Calculated properties

Task: estimate the SevenNet-0+D3(BJ) (machine-learned potential) result for BaSrHfTiO6 (Pmmm).
Answer: bulk elastic modulus 171 GPa

Task: estimate the MACE-MPA-0 (machine-learned potential) result for cubic perovskite potassium bismuthate.
Answer: bulk elastic modulus 77 GPa

Task: estimate the GGA-PBE result for Sc2TaNbO8 (P2).
Answer: bulk elastic modulus 172 GPa

Q: What does PET-MAD-S 1.6 (machine-learned potential) give for zinc-blende gallium phosphide (F-43m)?
A: The bulk elastic modulus is 78 GPa.
Measurements on it find a bulk modulus of 89 GPa (cubic).

Task: estimate the MACE-MPA-0 (machine-learned potential) result for bct silicon (I4/mmm).
Answer: bulk elastic modulus 79 GPa
In the lab, Si (cubic diamond, Fd-3m) shows a bulk modulus of 98 GPa (298 K).

Task: estimate the GGA-PBE result for zinc-blende GaSb (F-43m).
Answer: bulk elastic modulus 46 GPa
Experimentally, it has a bulk modulus of 57 GPa.

Task: estimate the PET-OMat-S (machine-learned potential) result for Sn6SiGe3 (Pm).
Answer: bulk elastic modulus 42 GPa

Q: What does PBE+D3(BJ) give for Au4BrCl3 (Imm2)?
A: The bulk elastic modulus is 20 GPa.

Q: What does PET-OMat-S+D3(BJ) (machine-learned potential) give for HfSnS4 (Imma)?
A: The bulk elastic modulus is 43 GPa.

Task: estimate the MEAM (force field) result for MnCo3 (Pm-3m).
Answer: bulk elastic modulus 190 GPa

Q: What does r²SCAN give for Ga6P5N (P31m)?
A: The bulk elastic modulus is 98 GPa.

Task: estimate the PET-OMat-S (machine-learned potential) result for Fe5CoPt2Ni2 (Pmm2).
Answer: bulk elastic modulus 130 GPa

Task: estimate the MACE-MPA-0 (machine-learned potential) result for Rb2AgInBr6 (Fm-3m) (remark: doubtful: the cell is unstable against strain in DFT).
Answer: bulk elastic modulus 21 GPa

Q: What does PET-MAD-S 1.6 (machine-learned potential) give for InGa2As3 (I-4m2)?
A: The bulk elastic modulus is 60 GPa.

Q: What does MEAM (force field) give for MnFeCoNi (Pmm2)?
A: The bulk elastic modulus is 187 GPa.

Q: What does GGA-PBE give for BaSr3 (Fm-3m)?
A: The bulk elastic modulus is 11 GPa.